Within rVV10, SrSnBr4 (P4/nmm) (at 2 GPa) is found to have a computed smallest valence-to-conduction band gap at the same k-point of 2.469 eV. CdZnSeTe (Pmm2, No. 25) was studied in SevenNet-l3i5+D3(BJ) (machine-learned potential), where its minimum optical phonon frequency ω_min at the Γ point (imaginary modes negative) equals 39.48 1/cm. hematite (ferric oxide) was studied in rSCAN, where its magnetic moment per atom equals 0.00 μB/atom. In the lab, it shows a saturation moment per atom of 0.002 μB (α (hematite), in a saturating field, along perpendicular to [111], weak ferromagnetic moment of canted antiferromagnet). Within PBE, B1 lithium hydride (ε_[110] = -1.5%, uniaxial) is found to have a strain energy of 0.724 meV per atom and a σ_uniaxial (tensile > 0) of -1.498 GPa. Within SevenNet-0+D3(BJ) (machine-learned potential), Sc5AlN6 (C2/m) (+0.5% uniaxial strain along [100]) is found to have a strain energy of 0.256 meV per atom and a σ_uniaxial (tensile > 0) of 1.548 GPa. Within PBEsol, δ-AuSn (P63/mmc) is found to have a cell volume per atom of 22.5 A^3/atom. Experiment gives AuSn (P63/mmc) a volume of 22.35 Å³/atom (diffraction). A sheet of BiInSb2Te6 was studied in PBE+D3(BJ) (remark: doubtful), where its conduction band minimum below the vacuum level equals 4.54 eV. LiAgCl2 (R-3m) was studied in PBEsol (remark: without LO-TO splitting), where its highest optical phonon frequency at Γ equals 275 1/cm. CsTlAs2F12 (P-1, No. 2) was studied in PBEsol, where its minimum optical phonon frequency ω_min at the Γ point (imaginary modes negative) equals 28.49 1/cm. Au4PF (P-43m, No. 215) was studied in PET-MAD-S 1.6 (machine-learned potential) (remark: without LO-TO splitting), where its highest optical phonon frequency at Γ equals 444 1/cm. Within SCAN, Hf4Ti3N7 (C2/m, No. 12) is found to have a DOS within ~0.4 eV of EF of 0.366 states/eV per atom. Within LDA, Cu2Al2HfSnO8 (Imm2, No. 44) is found to have a magnetic moment per atom of 0.02 μB/atom. α-titanium (P6_3/mmc, No. 194) (biaxial ε∥ = +0.8%, (0001) plane) was studied in revTPSS, where its computed bandgap equals 0.00 eV. When unstrained Ti (P63/mmc) is measured, the band gap is 0 eV (a metal, no gap). B2 rhodium aluminide (under an applied pressure of 12 GPa) was studied in PBE (remark: without LO-TO splitting), where its highest optical phonon frequency at Γ equals 316 1/cm. Li5AgCl6 (C2/m, No. 12) was studied in LDA, where its shortest Cl–X distance (X in the first shell) equals 2.467 Å and its distance from chlorine to the furthest atom in its first coordination sphere equals 2.652 Å. Within r2SCAN, YAu2Cd (Fm-3m, No. 225) (cell parameters taken from YAu2In) is found to have a mean nearest-neighbour distance of 3.011 Å and a mean distance between the cadmium site and the 8 closest atoms of 3.011 Å. SrAuMnAs2 (I-4m2) was studied in r2SCAN, where its crystallographic density Dx equals 7.369 g/cc, its mean nearest-neighbour distance equals 2.767 Å, its unit cell dimension a equals 4.180 Å, its cell length c equals 12.62 Å and its mean distance between the gold site and the 4 closest atoms equals 2.622 Å. zirconium titanate (ZrTiO4) (P2/c, No. 13) (biaxial ε∥ = +1.2%, (001) plane) was studied in PBEsol, where its unit cell dimension a equals 5.543 Å, its lattice constant b equals 5.560 Å, its cell length c equals 5.699 Å, its crystallographic density Dx equals 4.370 g/cc, its mean nearest-neighbour distance equals 1.964 Å and its shortest Zr–X distance (X in the first shell) equals 2.059 Å. Experimentally, unstrained ZrTiO4 (orthorhombic, Pbcn) has a density of 5.15 g/cm³ (theoretical density from unit cell). Within PET-MAD-S 1.6 (machine-learned potential), Ga2PSb (R3m, No. 160) is found to have a cell volume per atom of 24.4 A^3/atom. zinc-blende cadmium telluride (ε_[111] = -4.5%, uniaxial) was studied in r2SCAN+rVV10, where its cell volume per atom equals 34.1 A^3/atom. Measurements on unstrained CdTe (F-43m) find a volume of 34.01 Å³/atom (diffraction). Within HSE06, HfTiS4 (P2/m, No. 10) (applied [010]–[001] shear of +0.75%) is found to have a computed smallest valence-to-conduction band gap at the same k-point of 1.024 eV. Within PBEsol, La2CuZrS6 (Fm-3m, No. 225) (cell parameters taken from La2CuTiS6) is found to have a DOS within ~0.2 eV of EF of 0.267 states/eV per atom. Within PBEsol, a sheet of Nb2SnMoS8 is found to have a WF of 5.97 eV. Within LAK, TaMoC2 (C2/m, No. 12) is found to have a computed bandgap of 0.00 eV. cubic perovskite calcium hafnate (Pm-3m, No. 221) was studied in PBE, where its hole effective mass (harmonic mean over directions) equals 1.230 m_0. Within PBE+D4, MgH4ZnO4 (P2/m) (+1.2% biaxial strain in the (100) plane) is found to have a cell volume per atom of 8.4 A^3/atom. AlMoNi6 (P-6m2, No. 187) (under an applied pressure of 2.5 GPa) was studied in PBEsol, where its cell volume per atom equals 11.1 A^3/atom. Within WC, Ba3AsPO8 (R3m, No. 160) is found to have a computed bandgap of 4.41 eV. Within PBEsol, Ca4HfN4 (P-1) (remark: doubtful) is found to have a hole effective mass (harmonic mean over directions) of 2.112 m_0. Within r2SCAN, WReS4 (P-6m2) is found to have a DOS within ~0.2 eV of EF of 0.378 states/eV per atom, an electron spin polarization in an energy window around EF of 71.96 % and a maximum local spin moment of 0.813 μ_B. Within AM05, Bi2TiAlO6 (Amm2) is found to have a formation enthalpy of -2.08 eV atom⁻¹. Within PBEsol, cesium hexachlororuthenate(IV) (Cs2RuCl6) (Fm-3m, No. 225) is found to have a cell volume per atom of 28.5 A^3/atom.